| Formula | Space group | Method | Mean atomic volume [Å3/atom] | observed |
|---|---|---|---|---|
| BeAlSiO4(OH) | P21/c | GGA-PBEsol | 8.7 | volume = 8.67 Å³/atom (diffraction) |
| Ga4Pb4GeS12 | P-421c, No. 114 | HSEsol | 23.2 | volume = 23.43 Å³/atom (293 K, diffraction) |
| 2H-MoSe2 | - | LAK | 22.4 | - |
| gray As | - | GGA-PBEsol | 20.9 | volume = 21.53 Å³/atom (diffraction) |
| InAlP2 | I-42d | r2SCANh | 22.8 | - |
| Cr2SiO4 | Fddd, No. 70 | PBEsol, at 300 K with vibrations, on the crystal relaxed again in that | 10.7 | volume = 10.89 Å³/atom (diffraction) |
| schreibersite (Fe3P) | - | revTPSS | 10.8 | - |
| Al2MgO4 spinel | Fd-3m, No. 227 | rVV10 | 9.8 | volume = 9.87 Å³/atom (diffraction) |